First-principles data

| compound | symmetry | system | theory | remark | result | expt. |
|---|---|---|---|---|---|---|
| indium germanate (In₂Ge₂O₇) | Fd-3m | cobalt substituting for indium, 1 in 8 | HSE06 | - | energy of substitution 1.97 eV | - |
| Sc2O | - | (101) film, about 12 Å thick | PBEsol | - | work function Φ 3.06 eV | - |
| Heusler TiCo2Al | Fm-3m | Ta substituting for Co, 12.5% Ta | PBEsol | - | mean density of states in a window of roughly ±0.4 eV centred on E_F 0.774 states/eV per atom; spin polarization ratio near the Fermi energy 3.73 %; largest single-site spin moment (m_max) 0.583 Bohr magnetons | - |
| Nb₂Al₃ intermetallic | C2/m | - | MS1 | doubtful: it includes the strain energy of another functional's geometry | formation energy from the elements -0.31 eV/atom | - |
| TaMo₄Si₃ (tantalum molybdenum silicide) | C2/c | neutral silicon vacancy (next to 8 Mo and 2 Ta), 32-atom cell, from the pure elements | PET-OMat-S (machine-learned potential) | - | defect formation enthalpy ΔH_f 3.23 eV | - |
| ZrSe2Br2 | P-1 | sheet, 1 layer | HSE06+D3 | - | cleavage energy 0.18 J/m² | - |
| carbon dioxide (CO₂) | C2 | - | HSE06 | - | cell volume per atom 9.1 Å^3/atom | CO2 (Pa-3): volume = 14.82 Å³/atom (150 K, diffraction) |
| HfZrGa₂ intermetallic | Cc | lead substituting for gallium (next to 2 Ga, 3 Hf and 4 Zr), 1 in 16 | PBEsol | - | mean density of states in a window of roughly ±0.4 eV centred on E_F 0.561 states/eV per atom | - |
| rhombohedral arsenic telluride | - | zirconium substituting for tellurium (6-fold site), 1 in 21 | HSE06+D3(BJ) | doubtful: the k-points may have missed a band edge, or a crossing of bands | calculated largest energy gap near the Fermi level 0.464 eV; calculated energy gap between occupied and unoccupied states 0.464 eV | undoped As2Te3 (alpha, monoclinic, C2/m): band gap = 0.46 eV |
| MnFe₃ intermetallic | I4/mmm | - | PET-OMat-S (machine-learned potential) | - | bulk modulus K 56 GPa | - |
| Hf₄PtAu₇Al₄ intermetallic | Imm2 | middle pair | r²SCAN | - | minimum distance between the two platinum atoms 4.627 Å | - |
| ZrTiS₄ (zirconium titanium sulfide) | C2/m | selenium substituting for sulfur (next to 2 Ti and 1 Zr), 1 in 24 | r2SCAN+D3(BJ)-ATM | - | calculated largest energy gap near the Fermi level 0.582 eV; calculated energy gap between occupied and unoccupied states 0.582 eV | - |
| CaZr₂Pd₉ intermetallic | P4/mmm | molybdenum substituting for zirconium, 1 in 4 | r²SCAN | - | mean density of states in a window of roughly ±0.4 eV centred on E_F 0.313 states/eV per atom | - |
| Co2PdAl3 | P4/mmm | - | r2SCAN+rVV10 | - | formation energy from the elements -0.63 eV/atom | - |
| Ti₃MoC₄ (titanium molybdenum carbide) | C2/m | - | PBEsol | - | bulk modulus K 294 GPa | - |
| Co₇Al₁₁Ge (cobalt aluminum germanide) | P1 | close pair | vdW-DF2 | doubtful: it includes the strain energy of another functional's geometry | defect–defect interaction energy (negative if attractive) 0.321 eV | - |
| Lu₃BiO₃ (lutetium bismuth oxide) | C2/m | antimony substituting for bismuth, 1 in 4 | PBEsol | - | mean density of states in a window of roughly ±0.4 eV centred on E_F 0.111 states/eV per atom | - |
| IrPdSi₂ (iridium palladium silicide) | P2₁/m | (010) surface, 10.5 Å film | PBEsol | - | calculated band gap E_g 0.00 eV | - |
| Ca₂Pd₃Sb (calcium palladium antimonide) | P6₃/mmc | (10-10) surface, 14.5 Å film | PBEsol | - | work function Φ 3.07 eV | - |
| TaRu₂Pt intermetallic | P4/mmm | neutral platinum vacancy, 32-atom cell | r²SCAN | - | mean density of states in a window of roughly ±0.4 eV centred on E_F 0.756 states/eV per atom | - |
| PdNiAuIn | Pmmm | neutral Au vacancy, 32-atom cell, from the pure elements | r²SCAN | - | defect formation enthalpy ΔH_f 1.40 eV | - |
| Ti₆PdIn intermetallic | Pm-3 | gold substituting for palladium, 1 in 4 | PBEsol | - | mean density of states in a window of roughly ±0.4 eV centred on E_F 1.223 states/eV per atom | - |
| Pd₃In intermetallic | Pm-3m | bismuth substituting for indium, 1 in 8 | rev-vdW-DF2 | doubtful: it includes the strain energy of another functional's geometry | energy of substitution 1.06 eV | - |
| Mg5Sb | Cmmm | (100) surface, 6.6 Å film | MACE-MPA-0 (machine-learned potential) | - | surface energy γ 0.55 J/m² | - |
| Tl₂ReCl₂Br₄ | C2/m | (001) surface, 5.9 Å film | PBEsol | not the ground state | ionization potential 5.54 eV | - |
| Ga₄Al₂P₃As₃ | Pm | neutral gallium-on-aluminum antisite defect (site 2 of 2), 24-atom cell | LDA | - | calculated largest energy gap near the Fermi level 1.039 eV; calculated energy gap between occupied and unoccupied states 1.039 eV | - |
| Sr₂Zn₄SnSi₃ (strontium zinc tin silicide) | P-4m2 | - | r²SCAN | - | mean density of states in a window of roughly ±0.4 eV centred on E_F 0.159 states/eV per atom | - |
| In₂Ga₂P₃As | P3m1 | - | r²SCAN | - | unit cell dimension a 4.038 Å; length of lattice vector c 26.74 Å | - |
| Hf₃Pt₂PdZnIn₂ | Cm | neutral zinc-on-hafnium antisite defect (13-fold site), 27-atom cell | HSE06 | doubtful: a label or description may not fit the structure that was computed | mean density of states in a window of roughly ±0.4 eV centred on E_F 0.332 states/eV per atom | - |
| alpha′-Ag₃In | Pm-3m | (311) surface, 5.0 Å film | WC | - | calculated band gap E_g 0.00 eV | - |
| fluorite-type cobalt disilicide | Fm-3m | magnesium substituting for silicon, 1 in 16 | r²SCAN | - | energy of substitution 1.53 eV | - |
| CaPd₆In₆ intermetallic | C2/m | neutral calcium-on-indium antisite defect (6-fold site), 26-atom cell | BEEF-vdW | - | mean density of states in a window of roughly ±0.4 eV centred on E_F 0.469 states/eV per atom | - |